{"formula": "Cr2B", "sg": "No. 140", "case": "biaxial ε_∥ = +2%, (001) plane", "xc": "hybrid DFT (HSE06)", "volume per atom [Å3/atom]": 9.3, "experiment": "unstrained Cr2B (I4/mcm): volume 9.67 Å³/atom (diffraction)"}
{"formula": "C15 PuAl2", "xc": "DFT (LDA)", "remark": "not the ground state", "volume per atom [Å3/atom]": 18.5}
{"formula": "Pd3Cu3Au2", "sg": "Cmmm", "case": "+1% biaxial strain in the (001) plane", "xc": "SevenNet-l3i5 (machine-learned potential)", "volume per atom [Å3/atom]": 14.9}
{"formula": "Y2Ir6B", "sg": "No. 225", "xc": "r2SCAN+SOC", "volume per atom [Å3/atom]": 15.3}